crystal	space group	system	theory	volume [Å³/atom]	experiment
BaBi2ZrO6	No. 148	at 3 GPa	PBEsol	16	-
SbPO4	No. 63	-	r2SCAN	14	-
Ba2Mn2Ni2Sb3As	No. 5	-	SevenNet-l3i5 (machine-learned potential)	24	-
CaOCl	No. 12	-	PET-MAD-S 1.6 (machine-learned potential)	20	-
In3AlAsSb3	No. 8	-	HSE06	32	-
CoIrGe2	No. 31	-	r²SCAN-L	15	-
Sc3InGa2N6	No. 156	-	r2SCAN	11	-
K2O	No. 62	-	MS-B86bl	22	K2O (Fm-3m): volume = 22.22 Å³/atom (diffraction)
CdHg4SSeTe3	No. 8	-	SevenNet-0 (machine-learned potential)	33	-
SnGeSi	No. 156	-2% biaxial strain in the (0001) plane	SevenNet-l3i5 (machine-learned potential)	25	-
AgAuCl4	No. 15	-1% biaxial strain in the (001) plane	r²SCAN+D3(BJ)	24	unstrained AgAuCl4 (C2/c): volume = 24.88 Å³/atom (diffraction)
YSbO4	I41/a	-	PBEsol	12	-
SnSe	No. 42	at 3 GPa	vdW-DF3-opt2	26	SnSe (Fm-3m) at ambient pressure: volume = 27.27 Å³/atom (diffraction)
K2AgRhF6	No. 225	-	SevenNet-0 (machine-learned potential)	17	-
CaY2SnO6	R3	+1.5% biaxial strain in the (10-10) plane	LDA	14	-
SnGe2Se6	C2/m	-	LDA	22	-
Rb3AsO4	No. 173	-	r2SCAN	26	-
Co3NiSi2	No. 115	-	HSE06	12	-
Sn3Ge4C	No. 156	-	r²SCAN+D3(BJ)	24	-
ScZrRuAu	No. 99	-	PBEsol	18	-
In4Al3Sb4As3	No. 160	-	PBEsol	29	-
Ca3SSe2	No. 164	-	PET-OMat-S+D3(BJ) (machine-learned potential)	24	-
Te	No. 152	+1% uniaxial strain along [0001]	HSE06	36	unstrained Te (P3121): volume = 33.99 Å³/atom (diffraction)
hexagonal La2O3	-	-	HISS	16	La2O3 (Ia-3): volume = 18.62 Å³/atom (diffraction)